DFT results

According to M06-2X, GeSi<sub>7</sub> [Pmm2] (uniaxial strain ε = +3% along [001]) has a calculated energy gap of 2.89 eV.

At the PBEsol level, Mg<sub>2</sub>Ti<sub>2</sub>Zr [I4/mmm] shows a calculated energy gap of 0.00 eV.

According to HSE06, TiRu2RhAl2 [Cmmm] (+2.4% uniaxial strain along [010], other dimensions held) has a calculated energy gap of 0.00 eV.

At the HSE06 level, BaPtCuGe<sub>2</sub> [I-4m2] shows a calculated energy gap of 0.00 eV.

At the PBEsol level, AuInTe<sub>4</sub> [C2/m] ((001) biaxial strain, ε = +3%) shows a calculated energy gap of 0.00 eV.

When unstrained NiSi (Pnma) is measured, the band gap is 0 eV (metallic, no gap). At the HSEsol level, ε-FeSi-type NiSi ((001) biaxial strain, ε = -3%) shows a calculated energy gap of 0.00 eV.

At the HSE06 level, MgCd<sub>3</sub>S<sub>3</sub>Se [Cm] shows a calculated energy gap of 2.30 eV.

At the r²SCAN+SOC level, B<sub>3</sub>Al<sub>2</sub>As<sub>4</sub>Sb [R3m] shows a calculated energy gap of 0.34 eV.

At the AM05 level, Bi<sub>6</sub>WO<sub>12</sub> [R-3] shows a calculated energy gap of 2.10 eV.

At the HSE06 level, Pt<sub>2</sub>AgZn [P4/mmm] shows a calculated energy gap of 0.00 eV.

As measured, ZrSe2 (1T, P-3m1) at ambient pressure has a band gap of 1.2 eV. According to r²SCAN0, ZrSe2 [R-3m] (at 2 GPa) has a calculated energy gap of 1.51 eV.

In experiments on CdS (phase not stated), the band gap is 2.42 eV (direct, bulk). According to DSH, CdS [C2] has a calculated energy gap of 1.96 eV.

At the r²SCAN0 level, HgYOSe [C2] (fixed HgBiOSe cell) shows a calculated energy gap of 3.19 eV.

At the PBEsol level, Ca3Mg2Cu2As4 [P-3m1] (on the lattice of Sr3Mg2Cu2As4) shows a calculated energy gap of 0.20 eV.

At the r²SCAN+D3(BJ) level, K<sub>2</sub>SeO<sub>3</sub> [P-3m1] shows a calculated energy gap of 4.78 eV.

At the HSE06 level, CsNaCd<sub>2</sub>As<sub>2</sub> [P-3m1] shows a calculated energy gap of 0.64 eV.

In experiments on unstrained FeC2N2S2 (C2/m), the band gap is 3.2 eV (powder, diffuse reflectance). According to PBEsol+DMFT, FeC<sub>2</sub>N<sub>2</sub>S<sub>2</sub> [C2/m] (uniaxial strain ε = +0.75% along [100]) (remark: not the ground state) has a calculated energy gap of 1.90 eV.

Experiment gives unstrained Ag (Fm-3m) a band gap of 0 eV (a metal, no gap). At the v2-sregTM level, hcp Ag [P6<sub>3</sub>/mmc] ((11-20) biaxial strain, ε = -1%) shows a calculated energy gap of 0.00 eV.

At the SOGGA level, BaRh<sub>3</sub>Sn<sub>2</sub> [P6/mmm] shows a calculated energy gap of 0.00 eV.

At the HSE06 level, Rb<sub>2</sub>ZrBr<sub>6</sub> [I4/m] shows a calculated energy gap of 3.94 eV.

At the r²SCANh level, SrCuTeF [P4/nmm] (uniaxial strain ε = -2.4% along [100]) shows a calculated energy gap of 2.46 eV.

At the B3LYP level, Mg3Zn2S4Te [P1] shows a calculated energy gap of 3.87 eV.

According to HSE06, L12 TiIr<sub>3</sub> [Pm-3m] ((001) biaxial strain, ε = +1%) has a calculated energy gap of 0.00 eV.

In the lab, unstrained Cu3Sn (phase not stated) shows a band gap of 0 eV (a metal, no gap). At the HSE06 level, Cu<sub>3</sub>Sn [P6<sub>3</sub>/mmc] ((11-20) biaxial strain, ε = -1.5%) shows a calculated energy gap of 0.00 eV.